DFT results

According to TASK, cubic Bi1 Cr1 O3 [Pm-3m] (same cell size and shape as TiBiO3) has a largest spin moment on one atom of 2.929 μB. In the lab, unstrained Bi1 Cr1 O3 (monoclinic distorted perovskite, C2/c) shows an ordered moment of 2.55 μB (powder, for Cr, neutron diffraction). At the optB88-vdW level, C12H20CoN2O12 [C2/m] shows a largest spin moment on one atom of 2.661 μB.